Q: What does PBEsol give for TmPt2 (Fd-3m)?
A: The ΔHf is -1.12 eV per atom.

Q: What does PBE+U give for MnNb2O6 (Pbcn)?
A: The optical permittivity ε_opt is 5.36.

Q: What does AM05 give for Ba4Au3Ge20 (No. 223)?
A: The cell length a is 10.791 Å.
Measurements on Ba4Au3Ge20 (Pm-3n) find a = 10.797 Å (clathrate type I, 298 K).

Q: What does HSE06 give for diamond (C)?
A: The cell length a is 3.545 Å.
In experiments on C (Fd-3m), a = 3.57 Å (diamond, experimental reference value).

Q: What does PET-OMat (a learned potential that was trained on PBE), at its own relaxed structure and not DFT's give for RhGe (Pnma)?
A: The ΔHf is -0.53 eV per atom.
In the lab, it shows a formation enthalpy of -113.8 kJ/mol (direct synthesis calorimetry).

Task: estimate the PBE result for covellite CuS (No. 194) (remark: the same as without the splitting, since it is a metal in PBE).
Answer: highest zone-centre mode frequency (LO/TO splitting included) 428 cm^-1

Task: estimate the r2SCAN+rVV10 result for Nd3Ni13B2 (No. 191).
Answer: longitudinal wave velocity vl 5.56 km s⁻¹, shear-wave speed 2.98 km s⁻¹ and characteristic Debye temperature Θ 423 K
In the lab, it shows a Debye temperature of 285.9 K (calorimetric).

Task: estimate the HSE06+D3 result for CdCl2-type NiI2 (remark: in its own antiferromagnetic order).
Answer: total magnetic moment per atom 0.00 μB per atom

Task: estimate the RPBE result for Ba4Ag3Ge20 (No. 223).
Answer: volume 25.5 Å3/atom
In experiments on it, the volume is 23.59 Å³/atom (diffraction).

Q: What does PBEsol give for Ba3Ho2P4S16 (No. 60)?
A: The cell length a is 18.898 Å and the unit-cell parameter b is 10.184 Å.
In experiments on it, a = 19.088, b = 10.248, c = 12.565 Å (293 K, diffraction, on the paper's own axes).

Q: What does RPA give for B2 YAu (No. 221) (r2SCAN-optimized structure)?
A: The energy required to separate the solid into free neutral atoms is 4.63 eV per atom.

Q: What does r2SCAN+D4 give for β-Cs2SO4?
A: The theoretical Eg (direct) is 6.15 eV.

Q: What does vdW-DF3-opt2 give for LiN3 (No. 12)?
A: The theoretical Eg (direct) is 4.10 eV.

Task: estimate the RPBE result for Ca4GdO(BO3)3 (No. 8).
Answer: Gd spin magnetic moment ms 6.79 μB

Task: estimate the HSEsol result for rhombohedral BiFeO3.
Answer: Fe spin magnetic moment ms 3.90 μB
As measured, it has an ordered moment of 3.75 μB (R3c, for Fe).

Task: estimate the r2SCAN+rVV10, corrected for spin-orbit coupling result for TaNi3 (No. 11).
Answer: ΔHf -0.35 eV per atom

Task: estimate the RPBE result for rock salt SrO (No. 225).
Answer: cell length a 5.257 Å
Experiment gives it a = 5.14 Å.

Q: What does PBE0 give for beta-Ge3N4?
A: The theoretical Eg (direct) is 4.48 eV.

Task: estimate the rVV10 result for CaMgSiO4 olivine.
Answer: elastic tensor component C33 219 GPa, elastic tensor component C44 59.0 GPa and elastic tensor component C66 49.0 GPa

Task: estimate the r2SCAN+rVV10 result for MnWO4 (No. 13).
Answer: cell length a 4.756 Å, unit-cell parameter b 5.717 Å, c-axis length 4.970 Å and unit-cell angle β 91.02 deg
In the lab, it shows a = 4.824, b = 5.75, c = 4.99 Å (on the paper's own axes).

Q: What does rVV10 give for ZnBr2 (No. 142)?
A: The volume is 29.1 Å3/atom.
Measurements on ZnBr2 (I41/acd) find a volume of 29.42 Å³/atom (diffraction).

Task: estimate the r2SCANh result for GaP (r2SCAN-optimized structure).
Answer: theoretical Eg (direct) 2.90 eV
In the lab, it shows a smallest direct gap of 2.8 eV (zincblende, Γ15v to Γ1c).

Task: estimate the HSE06, corrected for spin-orbit coupling result for K3NaSn3Se8 (No. 125).
Answer: ΔHf -0.87 eV per atom

Task: estimate the PBE0 result for orthorhombic ZnGeN2.
Answer: volume 11.4 Å3/atom
Measurements on ZnGeN2 (Pna21) find a volume of 11.40 Å³/atom (diffraction).